OFR2 run on Cu5Au5Sn2 (P21, monoclinic), 2 + 2 superlattice (remark: doubtful: it includes the strain energy of another functional's geometry) finished: ΔHf = 0.00 eV atom⁻¹
SOGGA run on HfSnTe4 (P3m1, trigonal), 2 + 2 superlattice finished: cell volume per atom = 29.4 Å3/atom
r2SCAN+SOC run on AgIn (Pnma) (remark: doubtful: it includes the strain energy of another functional's geometry) finished: ΔHf = -0.03 eV atom⁻¹
PBEsol run on Cs2CaMgSb2 (P-4m2, tetragonal) finished: Debye temperature (elastic) = 158.0 K
PBEsol run on A15 Mo3Ga finished: cell volume per atom = 14.8 Å3/atom [lab value: volume 15.05 Å³/atom (45 K, diffraction)]
r2SCAN run on Y3AsTe2 (P-3m1) finished: D(E) averaged from about 0.4 eV below to about 0.4 eV above EF = 0.470 states/eV per atom
TASK run on SrMgO4 (C2, monoclinic) finished: mh* (harmonic average over directions) = 1.998 m_e
LDA run on Rb2MnBr2Cl2 (I4/mmm, tetragonal), 1 + 1 superlattice (remark: not the ground state; doubtful: the gap is so narrow that the bands may be inverted) finished: electron effective mass = 1.10 m_e
PBEsol run on ZrTiGe4 (Amm2) finished: ΔHf = -0.60 eV atom⁻¹
HSE06 run on A15 Mo3Ge finished: calculated band-gap energy = 0.00 eV [lab value: band gap 0 eV (A15, a metal, no gap)]
r2SCAN+rVV10 run on LaWN2 (P4/mmm) (remark: doubtful: it includes the strain energy of another functional's geometry) finished: ΔHf = -1.27 eV atom⁻¹
r2SCAN run on Ta6RhSb (P-4m2), 2 + 2 superlattice finished: calculated band-gap energy = 0.00 eV
SCAN run on zirconium monotelluride (P-6m2, hexagonal) finished: D(E) averaged from about 0.4 eV below to about 0.4 eV above EF = 0.227 states/eV per atom
MACE-MPA-0 (machine-learned potential) run on Mn5Fe (Cmmm, orthorhombic) finished: bulk modulus = 152 GPa
r2SCAN run on AlB2-type yttrium diboride finished: ΔHf = -0.64 eV atom⁻¹
PET-OMat-S (machine-learned potential) run on ZrMnGeC (P-6m2, hexagonal) finished: C44 = 100.6 GPa, ω_max(Γ) of the simulation cell = 585.3 cm⁻¹, VRH Poisson's ratio = 0.270, longitudinal sound velocity vl (polycrystalline) = 5.981 km/s, polycrystalline transverse sound velocity = 3.356 km/s, Debye temperature (elastic) = 464.1 K
HSE06+D3(BJ) run on TaNbSe2S2 (Cm), 1 + 1 superlattice finished: D(E) averaged from about 0.4 eV below to about 0.4 eV above EF = 0.388 states/eV per atom
LDA run on Pt2Rh2CuAl3 (Pmmm, orthorhombic), 1 + 1 superlattice (remark: doubtful: it includes the strain energy of another functional's geometry) finished: ΔHf = -0.87 eV atom⁻¹
r2SCAN run on LaYNi2Au (Amm2, orthorhombic), 1 + 1 superlattice finished: ΔHf = -0.57 eV atom⁻¹
r2SCAN run on BaCa2Mg (P4mm, tetragonal) finished: bulk modulus = 16 GPa
PBEsol run on CaMg2Sb2 (I4/mmm, tetragonal) finished: reflectivity R(λ = 589 nm) = 49.63 %, 589 nm refractive index = 4.713, Im(ñ) at 589 nm = 2.188, 193 nm refractive index = 0.614, Im(ñ) at 193 nm = 2.123
HSEsol run on Ti4Cu3Ni3 (Cmme, orthorhombic), 2 + 2 superlattice finished: D(E) averaged from about 0.4 eV below to about 0.4 eV above EF = 0.481 states/eV per atom
MGGAC run on MoWN2 (P-6m2, hexagonal), 2 + 2 superlattice finished: D(E) averaged from about 0.4 eV below to about 0.4 eV above EF = 0.545 states/eV per atom
SevenNet-0 (machine-learned potential) run on NbN (P-62m) finished: ΔHf = -0.88 eV atom⁻¹ [lab value: NbN (phase not stated): formation enthalpy -236.4 kJ/mol, or -1.225 eV/atom (298.15 K)]
v2-sregTM run on TaTiCo2Pt2Al2 (Pmm2, orthorhombic), 1 + 1 superlattice finished: D(E) averaged from about 0.4 eV below to about 0.4 eV above EF = 0.754 states/eV per atom
PET-OMat-S (machine-learned potential) run on Sc3PS2 (Immm, orthorhombic) finished: cell volume per atom = 18.2 Å3/atom
PBEsol+DMFT run on B2 VRu (Pm-3m) finished: largest lasting magnetic moment of any d shell in the paramagnetic regime = 0.426 μB, maximum instantaneous local moment of a d shell = 1.881 μB, quasiparticle mass renormalization = 1.369
r2SCAN run on Sb3TeS (P2/c, monoclinic), 2 + 2 superlattice finished: cell volume per atom = 30.0 Å3/atom
r2SCAN run on Ti2Co4CuRh (P4/mmm, tetragonal), 1 + 1 superlattice (remark: doubtful) finished: D(E) averaged from about 0.4 eV below to about 0.4 eV above EF = 0.534 states/eV per atom, spin polarization ratio near the Fermi energy = -80.04 %, Hill-averaged shear modulus GH = 92.98 GPa, isotropic Young's modulus in the Voigt–Reuss–Hill (VRH) scheme = 239.0 GPa, C11 = 283.1 GPa, C12 = 172.6 GPa
PBEsol run on HfTiPd6 (P4/mmm, tetragonal), 1 + 1 superlattice finished: Debye temperature (elastic) = 386.8 K
PET-OMat-S (machine-learned potential) run on SnPbMg2Se2Te2 (P3m1, trigonal), 2 + 2 superlattice finished: cell volume per atom = 32.7 Å3/atom
WC run on RbKO2 (Aem2), 1 + 1 superlattice finished: cell volume per atom = 19.7 Å3/atom